## theta-aluminium oxide, (001) plane strained biaxially by -1%
DFT (PBEsol) results
atomic volume: 9.3 Å^3/atom
experiment: unstrained Al2O3 (C2/m): volume = 9.37 Å³/atom (diffraction)

## CdSiBi2 (No. 122), under uniaxial strain of -1% in the [100] direction
PET-OMat-S (machine-learned potential) results
atomic volume: 35.1 Å^3/atom

## Rh3PdPt2O6 (No. 12)
DFT (r2SCAN) results
atomic volume: 11.9 Å^3/atom

## Mo2RuAl3 (No. 194)
MACE-MPA-0 (machine-learned potential) results
atomic volume: 14.6 Å^3/atom

## CaMgZnAl (No. 216), P = 1.5 GPa
PET-MAD-S 1.6 (machine-learned potential) results
atomic volume: 20.5 Å^3/atom

## chalcopyrite copper gallium disulfide (No. 122)
DFT (LDA) results
atomic volume: 17.9 Å^3/atom
experiment: volume = 18.75 Å³/atom (diffraction)

## ThNBr (P4/nmm), -1.5% biaxial strain in the (001) plane
PET-OMat-S (machine-learned potential) results
atomic volume: 24.2 Å^3/atom

## RhCuTe4 (No. 10)
hybrid DFT (HSE06) results
atomic volume: 25.5 Å^3/atom

## Ta3MoN4 (No. 187)
hybrid DFT (HSE06) results
atomic volume: 10.5 Å^3/atom

## VAs2 (P6422)
PET-OMat-S (machine-learned potential) results
atomic volume: 15.7 Å^3/atom

## YIn2AlN4 (I-4)
DFT (PBEsol) results
atomic volume: 14.6 Å^3/atom

## W2MoSi (No. 40)
DFT (r2SCAN) results
atomic volume: 14.7 Å^3/atom

## Mg3Hf2 (No. 166)
DFT (r2SCAN) results
atomic volume: 22.7 Å^3/atom

## HgZnSe2 (Pmc21)
DFT (r2SCAN) results
atomic volume: 25.9 Å^3/atom

## hcp Sr (P63/mmc)
DFT (LDA) results
atomic volume: 48.7 Å^3/atom
experiment: Sr (Fm-3m): volume = 56.32 Å³/atom (diffraction)

## Mg2Cd3S5 (I-4m2)
DFT (r2SCAN) results
atomic volume: 24.2 Å^3/atom

## Mg4ZnCdO6 (No. 12)
hybrid DFT (HSE06) results
atomic volume: 10.0 Å^3/atom

## InMgBi (F-43m), at 3 GPa
hybrid DFT (HSE06) results
atomic volume: 28.9 Å^3/atom

## Ta2Co3Cu (No. 166)
HSEsol results
remark: doubtful: the cells may be in different spin or electronic states, so their differences needn't come from the stated change
atomic volume: 12.3 Å^3/atom

## BeCd3Te4 (P3m1)
DFT (r2SCAN) results
atomic volume: 32.1 Å^3/atom

## SnWMoSe6 (No. 8)
r²SCAN+rVV10 results
atomic volume: 22.6 Å^3/atom

## Sc2Ag4Cu2B (No. 139)
SevenNet-0 (machine-learned potential) results
atomic volume: 15.9 Å^3/atom

## MgHg3S2Te2 (Pm)
PET-OMAD-S (machine-learned potential) results
atomic volume: 29.1 Å^3/atom

## Mo3Te2SSe3 (Cm)
DFT (LDA) results
atomic volume: 21.0 Å^3/atom

## Zr4TiGa (No. 123)
PET-OMat-S (machine-learned potential) results
atomic volume: 20.9 Å^3/atom

## LuSF (No. 63)
PET-MAD-S 1.6 (machine-learned potential) results
atomic volume: 16.0 Å^3/atom
experiment: LuSF (R-3m): volume = 18.72 Å³/atom (diffraction)

## Zr2Zn2Ag2InAl (No. 115)
DFT (PBEsol) results
atomic volume: 17.6 Å^3/atom

## ordered Zr0.5Ti0.5 (No. 187), superlattice, 1/1 stacking
optPBE-vdW results
atomic volume: 20.5 Å^3/atom

## lanthanum orthotantalate (LaTaO4) (No. 88), P = 1.5 GPa
MACE-MPA-0 (machine-learned potential) results
atomic volume: 14.3 Å^3/atom
experiment: LaTaO4 (Cmc21) at ambient pressure: volume = 13.61 Å³/atom (diffraction)

## Ca4ZnSe5 (No. 119)
WC results
atomic volume: 31.4 Å^3/atom

## RuCo2Ni2 (R-3m), +0.8% biaxial strain in the (0001) plane
MACE-MPA-0 (machine-learned potential) results
atomic volume: 11.9 Å^3/atom

## Mg2Cu3PtZn6 (Imm2)
r²SCAN+SOC results
atomic volume: 15.1 Å^3/atom